First-principles data

Compound & Symmetry & System & Functional & Formation energy [eV/atom] & observed \\
\hline
CaAcSb & No. 139 & - & DFT (PBEsol) & -0.9 & - \\
Li8CuN3 & P6/mmm & - & r2SCAN+rVV10 & -0.4 & - \\
PdAlGe & No. 216 & - & DFT (r2SCAN) & -0.5 & - \\
Na$_3$LuTiO$_5$ & No. 12 & - & hybrid DFT (HSE06) & -2.6 & - \\
Sn$_2$SbTe & No. 166 & - & DFT (r2SCAN) & -0.1 & - \\
Th2SiAs3 & P-4m2 & - & DFT (r2SCAN) & -1.0 & - \\
vulcanite CuTe & - & no spin & r2SCAN+rVV10 & -0.1 & CuTe (Pmmn): formation enthalpy -23.5 kJ/mol, or -0.122 eV per atom (give or take 0.016, at 298 K, from the electromotive force of cells) \\
Th$_2$PoTe & No. 123 & - & r2SCAN+rVV10 & -1.1 & - \\
Cs$_4$MoRe$_2$O$_{12}$ & No. 122 & - & DFT (r2SCAN) & -2.1 & - \\
NaLuCl4 & I-42m & - & r2SCAN+rVV10 & -2.3 & - \\
Ta$_2$TcSbS$_6$ & No. 12 & - & optB86b-vdW & -0.9 & - \\
AlSn2Cl7 & P31m & - & rev-vdW-DF2 & -1.4 & - \\